First-principles data

Within r2SCAN+rVV10, Tl4SnTe3 (I4/mcm) is found to have a calculated E$_{g}$ (direct) of 0.23 eV. Experimentally, SnNi2Lu (Fm-3m) has a volume of 15.97 Å³/atom (diffraction). Within r2SCAN meta-GGA, full-Heusler SnNi$_{2}$Lu is found to have a volume of 15.9 Å³/atom.